DFT (PBEsol) run on 15R-ZnS in R3m (remark: doubtful: it includes the strain energy of another functional's geometry) finished: heat of formation = -0.81 eV per atom [measured: ZnS (phase not stated): formation enthalpy = -206 kJ/mol, or -1.068 eV/atom (298 K)]
PBE+D3(BJ) run on rocksalt RbBr in Fm-3m finished: CBM effective mass = 0.37 m₀
r2SCAN+rVV10 run on SnMoS2Se2 in P3m1 finished: near-Fermi-level density of states (DOS, window half-width ≈ 0.2 eV) = 0.203 states/eV per atom
DFT (PBE) run on cubic perovskite KMgF3 in Pm-3m finished: theoretical electronic band gap = 6.99 eV
DFT (PBE) run on TiNiSi2 in P4/mmm finished: heat of formation = -0.51 eV per atom
DFT (LDA) run on SbTaP2I2 in P-6m2, at 1.5 GPa finished: near-Fermi-level density of states (DOS, window half-width ≈ 0.2 eV) = 0.405 states/eV per atom
SevenNet-0 (machine-learned potential) run on LuPrSn6 in P4/mmm finished: atomic volume = 26.7 Å3/atom
DFT (r2SCAN) run on Sn2CGe in P-4m2 finished: atomic volume = 21.9 Å3/atom
DFT (PBEsol) run on CoTiSn in P6_3/mmc finished: near-Fermi-level density of states (DOS, window half-width ≈ 0.2 eV) = 0.879 states/eV per atom
DFT (PBEsol) run on Sr2NbTiO6 in P4/mmm, -1.5% biaxial strain in the (001) plane finished: a-axis length = 3.903 Å, lattice constant c = 7.980 Å, density ρ = 5.628 g/cm^3, average nearest-neighbor distance ⟨dNN⟩ = 2.107 Å, shortest center-to-vertex distance in the Sr coordination polyhedron = 2.701 Å, d_max from Sr to its first coordination shell = 2.883 Å
rev-vdW-DF2 run on LiAc4HgGe2 in R-3m, +1% uniaxial strain along [0001] finished: near-Fermi-level density of states (DOS, window half-width ≈ 0.2 eV) = 0.984 states/eV per atom
GFN1-xTB (tight binding) run on In7P5As2 in R3m, +1% biaxial strain in the (0001) plane finished: atomic volume = 27.3 Å3/atom
vdW-DF-cx run on IrO2 in P4_2/mnm finished: near-Fermi-level density of states (DOS, window half-width ≈ 0.2 eV) = 0.473 states/eV per atom
DFT (r2SCAN) run on WGeSi in Ibam, +1.2% uniaxial strain along [010] finished: near-Fermi-level density of states (DOS, window half-width ≈ 0.4 eV) = 0.152 states/eV per atom, strain energy per atom = 2.581 meV per atom, uniaxial stress σ (positive in tension) = 4.942 GPa
DFT (PBEsol) run on GdCl3 in P6_3/m, +2% uniaxial strain along [0001] finished: highest spin moment of any atom = 6.792 Bohr magnetons, strain energy per atom = 1.089 meV per atom, uniaxial stress σ (positive in tension) = 0.749 GPa
DFT (PBEsol) run on Co2PtNi2 in R-3m, +1.6% biaxial strain in the (0001) plane (remark: doubtful) finished: strain energy per atom = 9.016 meV per atom
r2SCAN+D3(BJ) run on GaS, sheet finished: CBM effective mass = 0.52 m₀
LDA (VWN) run on ZrNbCN in P4/mmm, +1% biaxial strain in the (001) plane, other dimensions held finished: theoretical electronic band gap = 0.00 eV
B3LYP run on rocksalt MgS in Fm-3m, +1% biaxial strain in the (001) plane finished: theoretical electronic band gap = 4.12 eV
PET-OMAD-S (machine-learned potential) run on α-MoSi2 in I4/mmm finished: atomic volume = 13.3 Å3/atom [measured: volume = 13.42 Å³/atom (diffraction)]
PBE+D3(BJ) run on BiTaS2Se2 in P3m1 finished: a-axis length = 3.488 Å, lattice constant c = 12.74 Å, density ρ = 7.572 g/cm^3, average nearest-neighbor distance ⟨dNN⟩ = 2.661 Å
MS2 run on ordered SnS0.5Se1.5 in P3m1 finished: theoretical electronic band gap = 0.00 eV
DFT (PBEsol) run on CrF3 in R-3c, +1.2% biaxial strain in the (0001) plane finished: atomic volume = 11.8 Å3/atom
MACE-MPA-0 (machine-learned potential) run on Cu3Au-type PdCu3 finished: Hill-averaged shear modulus GH = 56.00 GPa, Hill-averaged Young's modulus = 148.5 GPa, single-crystal elastic constant C11 = 181.6 GPa, single-crystal elastic constant C12 = 122.1 GPa, single-crystal elastic constant C44 = 85.43 GPa, Poisson's ratio from the Hill-averaged bulk and shear moduli = 0.326